compound; space group; case; theory; result; observed
MgPb3SnS5; R3m, No. 160; -3.6% uniaxial deformation along [0001]; DFT (r2SCAN); computed min. direct gap 0.468 eV; -
2H-MoTe2; P63/mmc; +2% uniaxial strain along [0001]; DD-r2SCANH; computed min. direct gap 1.404 eV; MoTe2 (P63/mmc): smallest direct gap 1.06 eV (roughly, as the A exciton's energy, at an unstated temperature, by spectroscopic ellipsometry, on exfoliated multilayer flakes)
Ba2Lu2O5; P4/mmm, No. 123; -3% equibiaxial strain in (001); r2SCAN+D4; computed min. direct gap 2.408 eV; -
ordered ZnIn0.5Ga1.5O4; R-3m, No. 166; -; TASK; computed min. direct gap 3.770 eV; -
Al4CO4; Cmc21; +1% biaxial strain in the (001) plane; hybrid DFT (HSE06); computed min. direct gap 5.262 eV; -
Hf2N2Se; Immm, No. 71; -; DFT (LDA); computed min. direct gap 1.715 eV; -
Al2CO; P-4m2, No. 115; -; DFT (r2SCAN); computed min. direct gap 1.770 eV; -
Fr3ScF6; I4/m, No. 87; -; HSE12s; computed min. direct gap 8.286 eV; -
famatinite In0.25Ga0.75As; -; P = 1.5 GPa; DD-PBE0; computed min. direct gap 0.709 eV; In0.25Ga0.75As (alloy, F-43m): band gap 1.18 eV (film, strained on GaAs, optical measurement)
Ca3WO6; C2/m, No. 12; -1.5% uniaxial deformation along [100]; N12-SX; computed min. direct gap 4.853 eV; -
NaInSnF6; P312, No. 149; -; hybrid DFT (HSE06); "computed min. direct gap 4.639 eV; harmonic average of the effective mass of holes over crystal directions 1.681 mₑ; arithmetic mean of the Voigt and Reuss shear moduli 7.39 GPa; polycrystalline Young's modulus (Hill) 19.82 GPa; stiffness matrix element C11 38.69 GPa; stiffness matrix element C12 22.77 GPa"; -
Hf2N2S; Immm, No. 71; uniaxial ε_[010] = -3.6%, ε⊥ = 0; DFT (r2SCAN); computed min. direct gap 2.613 eV; -
CsNa2As; R3m; -; hybrid DFT (HSE06); computed min. direct gap 0.529 eV; -
HfZrPtS6; P3m1, No. 156; -; HSE06+D3(BJ); computed min. direct gap 2.047 eV; -
TeP2O6F2; P-3, No. 147; -0.5% equibiaxial strain in (0001); rVV10; computed min. direct gap 3.683 eV; -
vacancy-ordered double perovskite Cs2PtCl6; -; P = 2 GPa; HSE06@PBE; computed min. direct gap 3.141 eV; Cs2PtCl6 (Fm-3m) at ambient pressure: optical gap 2.16 eV (powder)
SrSn2N2; R-3m, No. 166; keeping the CaSn2N2 lattice; r2SCAN+rVV10; computed min. direct gap 1.411 eV; -
ordered Sc0.5Al0.5N; P-4m2, No. 115; -1% equibiaxial strain in (110); DFT (PBEsol); computed min. direct gap 2.840 eV; -
CaTi2O5; C2, No. 5; -; r2SCAN0; computed min. direct gap 5.490 eV; -
Ba2ZrGeO6; Fm-3m, No. 225; -; revPBE0; computed min. direct gap 6.528 eV; -
CaHOI; P63mc; at 1.5 GPa; r2SCANh; computed min. direct gap 4.596 eV; -
ordered Cu2Sn0.5Ge0.5S3; Cm, No. 8; +3% equibiaxial strain in (100); hybrid DFT (HSE06); "computed min. direct gap 0.663 eV; energy relative to the unstrained structure 14.68 meV per atom; avg. in-plane stress (+ = tension) 3.825 GPa"; -
BeHgGeS4; I-4, No. 82; -; hybrid DFT (HSE06); computed min. direct gap 2.643 eV; -
NaVOCl4; C2; -; DD-r2SCANH+SOC; computed min. direct gap 3.195 eV; -